We ran HISS+SOC on Ag2Cd2In2TeSe5 [P1] (on the lattice of Ag2Zn2In2TeSe5) (remark: doubtful: this method may have relaxed the cell to another structure than the given one) and found that its computed E_g (direct) is 1.212 eV. When Hf2N2Se [Immm, orthorhombic] is calculated with TASK, the computed E_g (direct) is 2.827 eV. We ran MS2 on CsRbSe [F-43m] (on the lattice of CsRbTe) and found that its computed E_g (direct) is 2.103 eV. We ran DD-RSH-CAM on KCsS [F-43m, cubic] and found that its computed E_g (direct) is 4.553 eV. We ran rSCAN on orthorhombic barium titanate (+4.5% shear strain between [010] and [001]) (remark: doubtful: the cell may not be fully relaxed) and found that its computed E_g (direct) is 2.814 eV. In the lab, unstrained BaTiO3 (tetragonal, P4mm) shows a smallest direct gap of 3.05 eV (single crystal, 298 K, from k^2 extrapolation, optical absorption edge). When LaCsSe2 [P-3m1, trigonal] is calculated with HSE06, the computed E_g (direct) is 3.353 eV. We ran HSE06 on Sc2AlN3 [Immm] and found that its computed E_g (direct) is 2.886 eV. We ran TASK on zincblende aluminum arsenide (+4.5% shear strain between [001] and [110]) and found that its computed E_g (direct) is 3.466 eV. As measured, unstrained AlAs (F-43m) has a smallest direct gap of 3.1 eV. We ran r2SCAN on BiScO3 [Cc, monoclinic] (-1.5% biaxial strain in the (100) plane) and found that its computed E_g (direct) is 3.272 eV. We ran BLYP on GaAl2PAs2 [P3m1] (-1.2% biaxial strain in the (0001) plane) and found that its computed E_g (direct) is 1.602 eV. When w-boron nitride is calculated with HSE06, the computed E_g (direct) is 10.01 eV. When BN (hexagonal layered, P63/mmc) is measured, the smallest direct gap is 6.36 eV (film, 300 K, photocurrent excitation spectroscopy). We ran HSE06 on Ca4Si2Se7S [Pm, monoclinic] (+1.6% biaxial strain in the (100) plane) and found that its computed E_g (direct) is 3.383 eV. We ran HSE06 on Ba2SeH2 [I4/mmm, tetragonal] (+0.5% biaxial strain in the (100) plane) and found that its computed E_g (direct) is 2.933 eV, its elastic strain energy is 0.330 meV per atom and its half-trace of the in-plane stress tensor (compression negative) is 0.425 GPa. We ran r2SCAN on Ba2CdB2O6 [C2/m] (+3% uniaxial strain along [010]) and found that its computed E_g (direct) is 3.989 eV. When SrPH [R3m] is calculated with B3PW91, the computed E_g (direct) is 3.144 eV. When Ca2BN2I [R-3m, rhombohedral] is calculated with PBE0, the computed E_g (direct) is 4.919 eV. When Mo2W2S7Se [P3m1, trigonal] (+0.75% biaxial strain in the (0001) plane) is calculated with r2SCAN+D3(BJ), the computed E_g (direct) is 1.272 eV. We ran r2SCAN+D3(BJ) on Cd2Sc3InO8 [R-3m] (-3.6% biaxial strain in the (0001) plane) and found that its computed E_g (direct) is 3.099 eV. When fluorine [I4/m, tetragonal] (at 2 GPa) is calculated with DD-PBE0, the computed E_g (direct) is 12.03 eV. When Cd2STe [I-42d, tetragonal] is calculated with r2SCAN, the computed E_g (direct) is 1.182 eV. We ran HSEsol on K2LiAlH6 [Fm-3m] and found that its computed E_g (direct) is 3.893 eV. We ran HSE06 on SnSi3O8 [Cmmm] (on the lattice of GeSi3O8) and found that its computed E_g (direct) is 6.666 eV. We ran HSE06 on Cu2K6IBr3 [C2, monoclinic] and found that its computed E_g (direct) is 2.629 eV. When Zn4CdSe4Te [Cm, monoclinic] (on the lattice of MgZn4Se4Te) is calculated with mTASK, the computed E_g (direct) is 2.496 eV.